First-principles data

PBEsol gives Zr2Ta2Pt [I4/mmm] a bulk modulus of 172 GPa.
HSE06 gives Ca4Sn2SeO7 [Pm] a volume of 14.6 Å³ per atom.
PET-OMAD-S (machine-learned potential) predicts that MgZrIrAl [F-43m] has a volume of 16.5 Å³ per atom.
PET-MAD-S 1.6 (machine-learned potential) gives BaMgBiF [P4/nmm] a bulk modulus of 37 GPa.
r2SCAN+SOC predicts that GeSi8C [R3m] has a volume of 18.4 Å³ per atom.
HSE06 gives Fe3RuPt4 [I4/mmm] (remark: not the ground state) a density of states within about 0.4 eV of the Fermi level of 0.450 states/eV per atom, a spin polarisation near the Fermi level of -9.78 %, a highest zone-centre vibration of the computed cell of 238.6 cm⁻¹ and a largest spin moment on one atom of 3.536 μB.
PBEsol gives Be3Hg2ZnS6 [P3m1] a calculated band gap of 0.35 eV.
PET-OMat-S (machine-learned potential) predicts that InGa2NSb2 [Cm] has a lowest optical phonon at the zone centre (negative if imaginary) of 44.79 cm⁻¹.
r2SCAN gives LiLuAg2P2 [P-3m1] a volume of 17.1 Å³ per atom.
r2SCAN-L predicts that TaWMo2C4 [Pmm2] has a volume of 10.8 Å³ per atom.
MACE-MPA-0 (machine-learned potential) predicts that ordered ZnSe0.5S0.5 [R3m] has a volume of 18.3 Å³ per atom.
DD-RSH-CAM gives KRbPdH2 [Cmcm] a calculated band gap of 2.25 eV.
r2SCAN predicts that TaRu3 [P63/mmc] has a lowest optical phonon at the zone centre (negative if imaginary) of 48.29 cm⁻¹.
HSE06 gives SrCaAl2Si2O8F2 [C2] ((010) biaxial strain, ε_∥ = -2.25%, ε_⊥ = 0) a calculated band gap of 7.49 eV.
rev-vdW-DF2 predicts that ordered In0.8Al0.2Sb [R3m] has a volume of 35.3 Å³ per atom.
r2SCAN predicts that InAsS [P2_1/m] (+1.6% [100] uniaxial strain) has a longest distance from S to its first shell of neighbours of 3.024 Å.
HSE06 gives PdAl [P213] a density of states within about 0.2 eV of the Fermi level of 0.209 states/eV per atom.
r2SCAN+D3(BJ)-ATM predicts that Ca2ZnCd3Ga2Al2 [C2] (remark: doubtful: it includes the strain energy of another functional's geometry) has an energy of mixing from CaZn2GaAl and CaCd2GaAl in the Imm2 structure of 6.325 meV/atom.
rev-vdW-DF2 gives InAl2P3 [Immm] a volume of 17.9 Å³ per atom.
r2SCAN+D3(BJ)-ATM predicts that In6WO12 [R-3] (biaxial ε_∥ = +3%, (0001) plane) has a volume of 12.7 Å³ per atom. In experiments on unstrained In6WO12 (R-3), the volume is 12.19 Å³/atom (diffraction).
SevenNet-l3i5 (machine-learned potential) predicts that MgHfAg4 [Cmmm] has a formation energy of -0.05 eV per atom.
PET-OMAD-S (machine-learned potential) predicts that CdGa4P4Se [R3m] has a shear modulus (Hill average) of 38.60 GPa, a Young's modulus (Hill average) of 98.25 GPa, an elastic constant C11 of 128.7 GPa, an elastic constant C12 of 45.43 GPa, an elastic constant C13 of 37.20 GPa and an elastic constant C33 of 151.7 GPa.
optPBE-vdW gives CdZnSSe [Pmm2] (+2.4% biaxial strain in the (001) plane) an energy relative to the unstrained cell of 4.374 meV/atom and a mean in-plane stress, positive in tension of 1.234 GPa.
LDA predicts that Sn2Sc2Te5 [P-3m1] has a density of states within about 0.2 eV of the Fermi level of 0.105 states/eV per atom.